Computed values

[DFT-PBE] Mn2AuAl(110) surface [Pmmm, orthorhombic], 4.5 Å film: theoretical bandgap energy = 0.00 eV
[revPBE] ordered PdGe0.5Si0.5(100) surface [Pmn2_1, orthorhombic], 5.2 Å film: theoretical bandgap energy = 0.00 eV
[PBE0] CdZn3O4 [Amm2]: theoretical bandgap energy = 2.55 eV [measured: CdZn3O4 (alloy, P63mc): band gap = 2.46 eV (film, near-band-edge luminescence)]
[GLLB-SC] ordered ZnS0.5Se0.5(11-20) surface [R3m, rhombohedral], 5.8 Å film: theoretical bandgap energy = 3.84 eV
[DFT-HSE06] rock-salt rubidium bromide(110) surface, 14.5 Å film: theoretical bandgap energy = 4.90 eV [measured: bulk RbBr (rocksalt, Fm-3m): band gap = 7.4 eV]
[HSE06@PBE] LiCaN(010) surface [Pnma, orthorhombic], 5.4 Å film: theoretical bandgap energy = 1.49 eV
[HSE06@PBE] BiSbS3 [R3m, rhombohedral], 2D sheet, 3 layers: theoretical bandgap energy = 0.96 eV
[DFT-HSE06] SnSb2Te4 [R-3m, rhombohedral], 2D sheet, 2 layers: theoretical bandgap energy = 0.59 eV
[DFT (LDA)] TaSi2 [Fddd], (001) surface, 13.0 Å film: theoretical bandgap energy = 0.00 eV [measured: bulk TaSi2 (P6422): band gap = 0 eV (a metal, no gap)]
[DFT-PBEsol] Al2Ni(11-20) surface [P-3m1, trigonal], 5.6 Å film: theoretical bandgap energy = 0.00 eV
[DFT (LDA)] PbSnSSe(11-20) surface [R3m, rhombohedral], 10.7 Å film: theoretical bandgap energy = 0.59 eV
[DFT-PBE] silicon dioxide [C222_1, orthorhombic]: theoretical bandgap energy = 5.53 eV [measured: SiO2 (quartz, P3121): band gap = 9.0 eV (approximate)]
[DFT-HSE06] orthorhombic SZO(100) surface [Pnma, orthorhombic], 11.8 Å film: theoretical bandgap energy = 5.15 eV
[DFT-r2SCAN] FeTaO4 [P21/c], (001) surface, 10.2 Å film (remark: not the ground state): theoretical bandgap energy = 0.97 eV
[DFT-PBE] K2Na2H4Se3S [Cm]: theoretical bandgap energy = 2.42 eV
[DFT-PBEsol] Sc4AlInN6(010) surface [C2/m, monoclinic], 9.4 Å film: theoretical bandgap energy = 0.96 eV
[PBE0] In2GaPSb2 [I-4m2, tetragonal]: theoretical bandgap energy = 1.04 eV
[DFT-r2SCAN] LiCo6P4 [P-6m2, hexagonal]: theoretical bandgap energy = 0.00 eV
[DFT (LDA)] ordered ZrSe1.5S0.5 [Cm, monoclinic] (remark: doubtful: the gap is so narrow that the bands may be crossed or inverted): theoretical bandgap energy = 0.09 eV
[DFT-PBE] RhPd2 [C2/m, monoclinic]: theoretical bandgap energy = 0.00 eV
[DFT-PBEsol] ordered Sn0.5Si0.5O2(100) surface [P-42_1m, tetragonal], 8.9 Å film: theoretical bandgap energy = 1.95 eV
[rSCAN] BaSnF4 [P4/nmm]: theoretical bandgap energy = 3.88 eV
[DFT-PBEsol] Mg2SnSiN4(100) surface [I-4, tetragonal], 11.8 Å film: theoretical bandgap energy = 0.19 eV
[HSE06@PBE] antimony(III) telluride [Pnma, orthorhombic] (remark: doubtful): theoretical bandgap energy = 0.66 eV [measured: Sb2Te3 (R-3m): band gap = 0.3 eV (300 K)]
[PBE0@PBE] In2AlGaMg2O8 [Pm, monoclinic]: theoretical bandgap energy = 4.42 eV
[DFT-PBEsol] ordered Hf0.5Zr0.5(11-20) surface [P-6m2, hexagonal], 9.6 Å film: theoretical bandgap energy = 0.00 eV
[PBE0@PBE] M-YTaO4 [C2/c]: theoretical bandgap energy = 6.60 eV [measured: optical gap = 5.0 eV (single crystal, absorption edge from Tauc plots of polarized transmittance)]
[DFT (LDA)] HgZn4Se3Te2(11-20) surface [R3m, rhombohedral], 8.3 Å film: theoretical bandgap energy = 1.55 eV
[DFT-HSE06] rutile titania: theoretical bandgap energy = 3.26 eV [measured: band gap = 3.0 eV (rutile)]
[DFT-HSE06] cubic silver(I) oxide: theoretical bandgap energy = 1.13 eV [measured: band gap = 1.2 eV]
[HSE06@PBE] In2Ga2BAlAs6 [Cm, monoclinic]: theoretical bandgap energy = 0.97 eV
[PBE0@PBE] potassium trisulfide(100) surface [Cmc2_1, orthorhombic], 10.7 Å film: theoretical bandgap energy = 3.24 eV